First-principles data

At the PBE level, SrYb₂F₆ [P3̄m1, No. 164] shows a volume of 15.6 Å³ per atom.
According to PBE, LaSb [P63/mmc] has a volume of 36.4 Å³ per atom. Experiment gives LaSb (Fm-3m) a volume of 34.17 Å³/atom (diffraction).